Q: What does HSE06 hybrid DFT give for BaIrO$_{4}$Rb$_{2}$ in I$\bar{4}$m2, tetragonal (in the unit cell of K$_{2}$BaIrO$_{4}$)?
A: The average nearest-neighbor distance is 2.224 Å and the first-shell ⟨d⟩ at the Rb site is 2.779 Å.

Q: What does GLLB-SC give for ReO3-type O$_{3}$W (under 10 GPa pressure) (remark: doubtful)?
A: The hole effective mass m$_{h}$* harmonically averaged over directions is 1.810 m_0.

Task: estimate the r2SCAN meta-GGA result for Cu$_{9}$NiPt$_{2}$ in Cmmm, orthorhombic (+4.5% (001) biaxial strain).
Answer: length of lattice vector a 5.389 Å, b-axis lattice constant 16.17 Å, c 3.371 Å, crystallographic density D$_{x}$ 11.54 g/cm^3, average nearest-neighbor distance 2.520 Å and shortest Cu nearest-neighbour distance 2.474 Å

Q: What does LDA+U give for C$_{8}$H$_{24}$N$_{6}$NiO$_{4}$ in P$\bar{1}$, triclinic?
A: The average volume per atom is 7.2 Å^3/atom.
In the lab, it shows a volume of 8.43 Å³/atom (296 K, diffraction).

Q: What does HSE06 hybrid DFT give for ordered In$_{2}$Se$_{0.5}$S$_{0.5}$ in R$\bar{3}$m, rhombohedral?
A: The near-Fermi-level density of states (DOS, window half-width ≈ 0.4 eV) is 0.290 states/eV per atom.

Q: What does r2SCAN meta-GGA give for BaLaNO in Pca2$_{1}$, orthorhombic?
A: The ΔE$_{f}$ is -2.15 eV/atom.

Q: What does PET-OMat-S (machine-learned potential) give for CaCo7O12 in Im-3 (remark: not the ground state)?
A: The polycrystalline longitudinal elastic wave velocity v$_{l}$ is 7.040 km/s, the polycrystalline shear wave velocity is 3.685 km/s and the Debye temperature (elastic) is 585.1 K.

Q: What does rVV10 give for SrPtCl6 in R-3m (on the lattice of SrPtBr6) (remark: doubtful)?
A: The hole effective mass m$_{h}$* harmonically averaged over directions is 4.262 m_0.